Simulation summary

Crystal, Space group, System, Functional, Remark, Result, experimental value
cubic perovskite PbTiO3, -, -, LDA, -, "Poisson's ratio (Hill) 0.281; speed of sound (longitudinal, polycrystalline) 6.356 km s⁻¹; speed of sound (shear waves, polycrystal) 3.507 km s⁻¹; Debye temperature derived from elastic moduli 512.2 K", "PbTiO3 (tetragonal perovskite, P4mm): Poisson's ratio = 0.2; PbTiO3 (P4mm): Debye temperature = 337 K (polycrystal, calorimetric, specific heat)"
RbAu, Pm-3m, same cell size and shape as CsAu, PBE, -, calculated bandgap 0.69 eV, -
MgTiO3, P4mm, -, mBJ, doubtful, harmonic mean of the directional hole effective masses 1.536 m_0, -
LaFeNi4, P-6m2, -, r2SCAN, -, magnetization M 0.68 μ_B/atom, -
PbTiO2Se, P4mm, -, SevenNet-l3i5 (machine-learned potential), -, elastic stiffness c11 147.8 GPa; elastic stiffness c12 79.66 GPa; elastic stiffness c13 56.21 GPa; elastic stiffness c33 85.24 GPa; elastic stiffness c44 -68.24 GPa, -
CoCu, P-6m2, under biaxial strain of -0.8% in the (11-20) plane, WC, -, DOS near E_F (about ±0.2 eV) 0.919 states/eV per atom; average electron speed at the Fermi level 3.445 10⁵ m/s; degree of spin polarisation around E_F -64.14 %; max. atomic spin moment m_s 1.625 μ_B, -
ordered Mg0.75Cd0.25O, Pm-3m, under biaxial strain of +2% in the (110) plane, GLLB-SC, -, calculated bandgap 2.77 eV, -
In2NAs, R3m, under biaxial strain of -1% in the (0001) plane, PET-OMat-S (machine-learned potential), -, mean atomic volume 22.0 A^3/atom, -
Hf3TiO8, Amm2, -, SCAN, doubtful, conduction-band effective mass 2.63 m_0, -
Al2AsP, P-4m2, "+3% uniaxial strain along [001], other dimensions held", PBE, -, strain energy per atom 6.825 meV atom⁻¹; uniaxial normal stress (compression negative) 3.293 GPa, -
Rb2SrSnIBr5, Pmmm, at 2 GPa, PBE, -, calculated min. direct gap 1.090 eV, -
Mn2PCl, Cm, +2.4% biaxial strain in the (001) plane, HSE06, -, calculated bandgap 0.00 eV, -